PtGaI₇ [Cm, #8] by r²SCAN+D4 → average volume per atom 40.0 Å3/atom
CaBiS2Cl [Pnma] by r²SCAN+rVV10 → average volume per atom 25.6 Å3/atom
NaCuTe [P4/nmm] by HSE06 → E_form -0.66 eV atom⁻¹
Zn₃SiAs₂Te₂ [P4̄m2, #115] by r²SCAN+rVV10 → crystallographic density D_x 5.34 g/cc, ΔE vs. competing phases 60 meV/atom, atomization energy per atom 2.96 eV atom⁻¹
CdSiAs₂ [Pna2₁, #33] by r²SCAN+rVV10 → E_form -0.18 eV atom⁻¹; vs experimental value: CdSiAs2 (I-42d): formation enthalpy = -74.5 kJ/mol, or -0.193 eV/atom
β-Na₂ThF₆ by r²SCAN0 → E_form -3.94 eV atom⁻¹
Mn2IrGe [P4/mmm] by LDA → stabilisation energy of non-collinear magnetic order with respect to the lowest-energy collinear order 21.8 meV per magnetic atom, stabilisation energy of non-collinear magnetic order at fixed crystal structure 22.1 meV per magnetic atom, noncoplanar stabilization energy relative to the most stable coplanar or collinear spin configuration 0.0 meV per magnetic atom, energy gain of the lowest magnetic state found (collinear or noncollinear) over the trial's own order 24.7 meV per magnetic atom, angle between the closest noncollinear magnetic moments 108 degrees, m_net per magnetic atom (spins free to rotate) 1.22 μB
FrAlHBr₃ [Pnma, #62] by HSE06+D3 → E_form -1.27 eV atom⁻¹
PbHfCl₆ [P3̄1c, #163] by r²SCAN+rVV10 → calculated band gap 3.64 eV
Li₅CBr [P6̄m2, #187] by r²SCAN → magnetic moment per atom 0.00 μB per atom
LiCeIr [Pnma, #62] by r²SCAN → crystallographic density D_x 9.70 g/cc, atomization energy per atom 4.77 eV atom⁻¹, density of states at the Fermi level 1.19 per eV per atom
CuSi4P3 [Amm2] by r²SCAN → ΔE vs. competing phases 20 meV/atom, density of states at the Fermi level 0.05 per eV per atom
BaHf₂O₅ [Cmmm, #65] by r²SCAN → E_form -3.61 eV atom⁻¹
NiRuAs [P4/nmm, #129] by PBE → K_0 197 GPa
CaMgSi [Pnma, #62] by r²SCAN+rVV10 → average volume per atom 22.6 Å3/atom; vs experimental value: volume = 22.93 Å³/atom (296 K, diffraction)
covellite CuS by the RPA on formation and cohesion (on PBEsol's orbitals) → formation energy from exact exchange plus RPA correlation (EXX+RPA) -0.24 eV atom⁻¹, E_coh (RPA) 3.20 eV atom⁻¹; vs experimental value: formation enthalpy = -53.1 kJ/mol (298 K), cohesive energy = 670.2 kJ/mol, or 3.473 eV per atom (298.15 K, atomisation enthalpy at 298 K)
AgNbSe₂ [P6₃/mmc, #194] by r²SCAN+D4 → average volume per atom 21.5 Å3/atom
FrBaF3 [Pnma] by HSE06 → calculated band gap 7.28 eV
Ba₂Ni₃F₁₂ [R3̄, #148] by r²SCAN+U (remark: the magnetic order is undecided) → largest local moment 1.75 μB, spontaneous magnetization 0.19 T, lowest energy among non-FM spin configurations, referenced to FM 0.0 meV per magnetic atom
LuScPdPt [F4̄3m, #216] by PBE → magnetic moment per atom 0.00 μB per atom
Th₂AsI₂ [R3̄m, #166] by PBE → average volume per atom 37.2 Å3/atom
BrF [Cmc2₁, #36] by HSE06 → calculated E_g^dir 2.76 eV
Tl₃VO₆ [Cm, #8] by HSE06 → calculated E_g^dir 1.72 eV
Li₅Ga₂ [R3̄m, #166] by r²SCAN → crystallographic density D_x 2.64 g/cc, ΔE vs. competing phases 2 meV/atom, atomization energy per atom 2.21 eV atom⁻¹, density of states at the Fermi level 0.31 per eV per atom